## hexagonal close-packed Tb
r²SCAN+D3 results
volume: 32 Å3/atom
lab value: volume 32.13 Å³/atom (diffraction)

## Cd2Re2O7 (Fd-3m)
vdW-DF-cx results
volume: 12 Å3/atom
lab value: volume 12.13 Å³/atom (diffraction)

## Ni1 Pd7 (Fm3̄m)
DFT (r2SCAN) results
volume: 15 Å3/atom

## In1 Y3 Zn2 (P4/mmm)
DFT (r2SCAN) results
volume: 24 Å3/atom